Simulation summary

ScZr4Tl in Cmmm; r2SCAN; cell volume per atom 23.1 A^3/atom
Si3C in #164, +3% [11-20] uniaxial strain; MEAM (force field); cell volume per atom 15.4 A^3/atom
PdCoIn2 in #225; HSE12s; cell volume per atom 17.3 A^3/atom
HfZrInAl in #99; TM; cell volume per atom 19.9 A^3/atom
Sr2CdAsSb in #36, under biaxial strain of +1.5% in the (010) plane; PET-OMat-S (machine-learned potential); cell volume per atom 32.7 A^3/atom
NbCr7 in #139; r²SCAN-L; cell volume per atom 12.1 A^3/atom
V10NiPt in P-1; PBEsol; cell volume per atom 12.8 A^3/atom
LiZrSe2 in #164, +1.5% [0001] uniaxial strain; TM; cell volume per atom 19.7 A^3/atom
Sn3Si4C3 in R3m, +2% biaxial strain in the (0001) plane; r2SCAN; cell volume per atom 18.5 A^3/atom
AlBiO3 in C2/m, +1% biaxial strain in the (001) plane; MS1; cell volume per atom 12.4 A^3/atom
rubidium hafnium chloride in #148; SG4; cell volume per atom 29.8 A^3/atom
CsRbAg2S2 in #99; PET-MAD-S 1.6 (machine-learned potential); cell volume per atom 26.9 A^3/atom
Hf2SbS in #160; HSE12s+SOC; cell volume per atom 20.0 A^3/atom
MgGaAl in Imma; PBEsol; cell volume per atom 18.3 A^3/atom
Be5STe4 in #44; HSE12s; cell volume per atom 20.5 A^3/atom
Mg2CdHgSe4 in Pm, +0.5% biaxial strain in the (100) plane; PBEsol; cell volume per atom 28.3 A^3/atom
In2Br4ICl in Cm; rVV10; cell volume per atom 32.3 A^3/atom
Al4GeHfO10 in Amm2; r²SCAN+D3(BJ)-ATM; cell volume per atom 10.4 A^3/atom
Mg2C3 in Pnnm; LDA; cell volume per atom 12.1 A^3/atom
TeO2 in C2, +3% biaxial strain in the (100) plane; PBEsol (remark: doubtful: it relaxed to a cell whose proportions differ from the given one's by over 8%); cell volume per atom 15.7 A^3/atom [experiment: unstrained TeO2 (P41212): volume = 14.66 Å³/atom (diffraction)]
LuMgNO in #123, under biaxial strain of +3% in the (110) plane; optB86b-vdW; cell volume per atom 12.5 A^3/atom
Al5As3O3 in #25; HSE06; cell volume per atom 19.2 A^3/atom
CdPSeTe2 in #12; PET-OMat-S+D3(BJ) (machine-learned potential); cell volume per atom 28.2 A^3/atom
MoPt3 in #59; HISS; cell volume per atom 14.8 A^3/atom